We ran G0W0 with spin-orbit coupling on tetragonal Cd₃SiO₅ (tricadmium silicate) (space group P4/nmm, tetragonal) and found that its theoretical band gap is 2.85 eV. We ran r²SCAN+rVV10 on orthorhombic SrSc₂Sn₂Se (space group Pmmn, orthorhombic) and found that its density is 5.36 g/cm³, its energy above competing phases is 77 meV/atom, its cohesive energy is 4.55 eV/atom and its states at Fermi level is 0.45 per eV per atom. When trigonal Ba₂₄HgHf₅O₃₆ (space group P-3, trigonal) is calculated with r²SCAN0 (remark: the magnetic order is undecided), the net magnetic moment is 0.03 μB/atom. We ran PBEsol on a (010)-oriented orthorhombic ThTaN₃ surface (space group Pmn2₁, orthorhombic) and found that its ionization energy is 4.81 eV. We ran r²SCAN+rVV10 on BaAgZnAlTe4 (space group I-4) and found that its density is 5.60 g/cm³ and its cohesive energy is 3.41 eV/atom. We ran r²SCANh on monoclinic Ag₁₆Cd₇PdSi₈Se₂₄S₈ (space group Cm, monoclinic) and found that its theoretical band gap with spin-orbit coupling is 0.63 eV, its density is 5.28 g/cm³ and its energy above competing phases is 47 meV/atom. When hexagonal TiO (titanium monoxide) (space group P-62m, hexagonal) is calculated with r²SCAN+U, the volume is 10.5 Å³/atom. In the lab, TiO (Fm-3m) shows a volume of 9.11 Å³/atom (diffraction). When orthorhombic Mg₂Zn₇Sn₂TeO₁₆ (space group C222₁, orthorhombic) is calculated with r2SCAN, the bulk modulus is 157 GPa. We ran r2SCAN on W3P (space group P4/nmm) and found that its formation energy is -0.10 eV/atom. When the (001) surface plane of tetragonal SrSO₄ (strontium sulfate) (space group I4₁/a, tetragonal) is calculated with r2SCAN, the surface energy is 0.46 J/m2. When monoclinic MgTi₂O₂(AsO₄)₂ (space group P2₁/c, monoclinic) is calculated with r²SCAN+rVV10, the theoretical band gap is 3.74 eV. When monoclinic Li₁₁Mg₂Ga₅Al₆O₂₄ (space group C2/m, monoclinic) is calculated with r2SCAN, the shear modulus is 103 GPa and the Young's modulus is 252 GPa. We ran r2SCAN on a (001)-oriented orthorhombic ScNiCu₂ surface (space group Pmmn, orthorhombic) (spin-paired calculation) and found that its surface energy is 1.71 J/m2. When trigonal ScAl₂AsTe₃ (space group P3m1, trigonal) is calculated with HSE06, the theoretical band gap is 0.88 eV. When cubic K₃TeF (space group Pm-3m, cubic) is calculated with QSGW, the theoretical band gap is 5.34 eV. We ran r2SCAN on a (001)-oriented beta′-gadolinium molybdate surface and found that its adsorption energy of H on an anion is 0.58 eV. When H at an interstitial site (Hᵢ) in cubic nickel diarsenide is calculated with LDA, the binding energy of one added H atom is -0.45 eV, the volume that one added H atom takes up is 3.2 Å³ and the change of the cell's net moment with one H atom added is 0.00 μB. When Te substituting for I (Te_I) in orthorhombic SnGe₂I₆ (space group Fdd2, orthorhombic) is calculated with r²SCAN+rVV10, against HSE06's band edges, the defect's donor level, below the conduction-band bottom is 2.07 eV, the dopant acceptor level above the valence-band top is 0.52 eV and the defect's deepest level, from the nearer band edge is 0.52 eV. When tetragonal Cs₂YCuP₂ (space group P-4m2, tetragonal) is calculated with r²SCAN+rVV10, the bulk modulus is 30 GPa. We ran r2SCAN on orthorhombic La₃ZnO₆ (space group Cmc2₁, orthorhombic) and found that its density is 6.02 g/cm³, its energy above competing phases is 89 meV/atom, its cohesive energy is 6.05 eV/atom and its states at Fermi level is 0.25 per eV per atom. We ran r2SCAN on orthorhombic GeSi₂C₃ (space group Cmc2₁, orthorhombic) and found that its net magnetic moment is 0.00 μB/atom. We ran r2SCAN on BaLa9Ge2S8 (space group P4/nmm) and found that its density is 5.44 g/cm³, its energy above competing phases is 18 meV/atom, its cohesive energy is 5.60 eV/atom and its states at Fermi level is 0.39 per eV per atom. We ran HSE06 on Ba2LaAlO5 (space group I4/mcm) and found that its net magnetic moment is 0.00 μB/atom. We ran r2SCAN on a neutral N-site vacancy (V_N) in monoclinic MgScHfN₃ (space group C2/m, monoclinic) and found that its change of the net moment by a vacancy is 0.00 μB. We ran r2SCAN on triclinic CaMg₃(TeO₃)₄ (space group P-1, triclinic) and found that its bulk modulus is 86 GPa. When monoclinic RbGa₃Te₄ (space group Cm, monoclinic) is calculated with r²SCAN+rVV10, the net magnetic moment is 0.00 μB/atom. We ran r2SCAN on YScO3 (space group Ibca) and found that its elongation of the equilibrium shape is 1.01, its flatness of the equilibrium shape is 1, its share of the equilibrium shape on its main form of face is 100 %, its mean surface energy of the equilibrium shape is 1.04 J/m², its formation energy of a 5 nm particle is -3.706 eV per atom and its sphericity of the equilibrium shape is 0.85. When monoclinic AgGaSi₃H₂Br₃ (space group C2/m, monoclinic) (carriers: holes) is calculated with HSE06 with spin-orbit coupling where it matters, averaged at 300 K, over all directions, the mean hole mass in HSE06 is 0.57 mₑ. We ran r2SCAN on a (11-20)-oriented rhombohedral RhPd₄In₄Ga surface (space group R3m, rhombohedral) (remark: on (11−20), next to Pd and Rh) and found that its energy of H2's fragments side by side in r2SCAN is -0.14 eV. When a (110)-oriented cubic WGa₄ surface (space group Im-3m, cubic) is calculated with r2SCAN, the work function is 4.57 eV. We ran HSE06 on MnTi3O8 (space group P-4m2) and found that its theoretical band gap is 1.59 eV. We ran r2SCAN on a (101)-oriented orthorhombic AgCdVO₄ surface (space group Pnma, orthorhombic) and found that its surface energy is 0.69 J/m2.